| crystal | symmetry | system | theory | remark | result | expt. |
|---|---|---|---|---|---|---|
| ordered HgTe0.75Se0.25 | P-43m, #215 | - | PBE0 | - | calculated band gap 0.8 eV | - |
| Ti3Al intermetallic | P63/mmc, #194 | uniaxial strain ε = -0.5% along [0001] | r2SCAN meta-GGA | - | calculated band gap 0.0 eV | unstrained Ti3Al (P63/mmc): band gap = 0 eV (metallic, no gap) |
| NaAuC2N2 | R-3, #148 | under 7.5 GPa pressure | SevenNet-l3i5 (machine-learned potential) | - | volume 15 Å³/atom | - |
| NbW3Se8 (niobium tungsten selenide) | P-6m2, #187 | - | GFN1-xTB (tight binding) | - | density of states within about 0.4 eV of the Fermi level 0.289 states/eV per atom | - |
| MgCaZn2O4 (magnesium calcium zinc oxide) | P-42m, #111 | - | SevenNet-0 (machine-learned potential) | - | formation energy -2.1 eV/atom | - |
| ordered Sc0.5In0.5N | P4/mmm, #123 | uniaxial strain ε = -0.5% along [110] | DFT (PBEsol) | doubtful | hole mass (harmonic mean over directions) 0.511 m_e | - |
| MgAl2S2Se2 | R-3m | - | DFT-LDA | - | electron effective mass 0.19 m_e | - |
| tetragonal PbTiO3 | P4mm, #99 | uniaxial strain ε = -0.8% along [110] | DFT (PBEsol) | - | mean transverse strain 0.736 % | - |
| Na8MnO6 (sodium manganese oxide) | P63cm, #185 | - | PBE+U | - | volume 15 Å³/atom | - |
| InGaAl2N4 (indium gallium aluminum nitride) | Pm, #6 | +1% (001) biaxial strain | DFT (PBE) | - | calculated smallest direct gap 1.547 eV | - |
| NbW2MoSe8 (niobium tungsten molybdenum selenide) | Imm2, #44 | under 3 GPa pressure | PBE+D3(BJ) | - | volume 19 Å³/atom | - |
| ZnTe (zinc telluride) | P63mc, #186 | - | r2SCAN meta-GGA | - | calculated smallest direct gap 1.806 eV | ZnTe (F-43m): band gap = 2.26 eV |